Calculated properties

compound, space group, method, calculated band gap [eV], measured
AlCuCl4, "P3121, No. 152", HSE, 4.56, "AlCuCl4 (P-42c): optical gap = 4.3 eV (powder, diffuse reflectance edge)"
InTl3F6, "Fm-3m, No. 225", HSE, 3.90, -
AlAgCs2C6, "Amm2, No. 38", evGW0, 5.13, -
GaMgLuO4, "R3m, No. 160", HSE, 4.60, -
SnGa2Ge2Te3, "R3m, No. 160", HSE, 0.47, -
CrTlKCl4, "P21, No. 4", r²SCAN+rVV10, 1.61, -
Zr2HfO5Te, "Pmmn, No. 59", r²SCAN+rVV10, 0.91, -
orthorhombic BeSiN2, Pna21, an optimally tuned hybrid, 7.36, -
Ga4CaN4, "P-3m1, No. 164", r²SCANh, 2.33, -
Bi2O2S, "Amm2, No. 38", HSE, 1.97, -
GaTi2, "I4/mcm, No. 140", GGA-PBE, 0.00, -
As6Br6O4Se2, "C2, No. 5", r²SCAN+D4, 2.44, -
Rb3K2I5, C2/m, HSE, 4.95, -
Ti3N4, "Pm-3m, No. 221", r²SCAN, 0.00, Ti3N4 (phase not stated): optical gap = 0.93 eV
MgCu2I4, "I-42m, No. 121", HSE, 3.41, -
CdCaCs2H6, "Fm-3m, No. 225", PBE0, 3.89, -